Calculated properties

EAM (force field) gives AgAl (P42/mmc) (remark: doubtful: it relaxed to a cell whose proportions differ from the given one's by over 8%) a volume of 16.7 Å³ per atom. Measurements on AgAl (R-3m) find a volume of 17.18 Å³/atom (diffraction).